Simulation summary

NiAs-type CrSb, (11-20) face, d_slab = 8.0 Å | r2SCAN | vacuum work function 4.80 eV
ordered Ta0.5Nb0.5, (010)-cut slab, film thickness ~14 Å, {110}-oriented with respect to the parent cubic axes, Ti in place of the outermost Nb | PBEsol | vacuum work function 4.60 eV
body-centered cubic K, (111) face, d_slab = 10.5 Å | PBEsol | vacuum work function 2.26 eV; vs measured: K (Im-3m): work function 2.2 eV (approximate value, photoelectric)
GeH, neutral H monovacancy (VH) in a sheet, supercell of 36 atoms | rev-vdW-DF2 (remark: doubtful) | vacuum work function 4.80 eV
tetragonal As2HfNi4 (#136), (001) face, d_slab = 5.6 Å | PBE | vacuum work function 4.53 eV
Ta2AsP (Imm2), (010) surface, 6.8 Å film | PBEsol | vacuum work function 4.80 eV
Heusler TiFe2Sn (Fm-3m), (110) surface, 4.2 Å film | PBE (remark: doubtful) | vacuum work function 4.12 eV
C14 Co2Ta (#194), (10-10) face, d_slab = 12.2 Å | r2SCAN | vacuum work function 4.31 eV
WMoN2 (P3m1), (11-20) surface, 4.4 Å film | PBEsol | vacuum work function 3.71 eV
NbS4W, isolated sheet | PBE | vacuum work function 5.93 eV
orthorhombic Ca2Sn, (001) face, d_slab = 19.2 Å | PBE | vacuum work function 3.24 eV
Ti2S2Se (P-3m1), sheet, 2 layers | PBEsol | vacuum work function 4.70 eV
rhombohedral Mo2N (#166), (10-11) face, d_slab = 4.9 Å | WC | vacuum work function 4.00 eV; vs measured: Mo2N (phase not stated): work function 5.33 eV
TaNbS2Te2, sheet | PBE+rVV10L (remark: doubtful) | vacuum work function 5.11 eV
HfSiS (P4/nmm), (100) surface, 8.8 Å film | r2SCAN | vacuum work function 4.65 eV
rock-salt HfN (Fm-3m), (001) surface, 11.3 Å film | PW91 | vacuum work function 2.34 eV; vs measured: HfN (Fm-3m): work function 3.7 eV
FeNi3, (111)-cut slab, ~8 Å thick, outermost Ni replaced by Pd | AM05 | vacuum work function 5.12 eV
hcp Y (P63/mmc), (10-10) surface, 15.6 Å film | PBEsol | vacuum work function 3.37 eV; vs measured: Y (P63/mmc): work function 3.1 eV (photoelectric measurement)
hexagonal C2CrNb (#187), (11-20) face, d_slab = 7.3 Å | PBE (remark: doubtful) | vacuum work function 3.84 eV
tetragonal LaScSi (#139), (100) face, d_slab = 4.3 Å | PBE | vacuum work function 2.81 eV
HfZrTiN3 (P3m1), (11-20) surface, 6.3 Å film | optB88-vdW | vacuum work function 3.43 eV
hcp Cd (P63/mmc), (0001) surface, 10.6 Å film | PBEsol (remark: doubtful: the k-mesh, or the interpolation on it, may be too coarse) | vacuum work function 3.99 eV; vs measured: Cd (hexagonal close-packed, P63/mmc): work function 4.07 eV (photoelectric)
InTe, (110)-cut slab, ~11 Å thick, outermost In replaced by Pb | WC | vacuum work function 4.04 eV
orthorhombic GeSiTi (#22), (110) face, d_slab = 8.4 Å | PBE | vacuum work function 3.79 eV
orthorhombic TaW (#65), (010) face, d_slab = 18.5 Å | PBE | vacuum work function 4.75 eV
HfVS4 (P2/m), sheet, 1 layer | PBE+D3(BJ) | vacuum work function 5.81 eV
hexagonal Mn3Pt (#194), (0001) face, d_slab = 7.9 Å | PBEsol (remark: doubtful) | vacuum work function 5.35 eV
orthorhombic CNNb2 (#44), (100) face, d_slab = 4.5 Å | PBE | vacuum work function 3.93 eV
YAgIn (I4mm), (110) surface, 4.9 Å film | PBE | vacuum work function 3.59 eV
tetragonal GdPdRuSi2 (#119), (100) face, d_slab = 6.1 Å | PBE | vacuum work function 4.06 eV
Nb, (110)-cut slab, film thickness ~12 Å | PBEsol | vacuum work function 4.64 eV
CoPtNi2Si4 (P21/m), (100) surface, 7.7 Å film | r2SCAN+rVV10 | vacuum work function 5.23 eV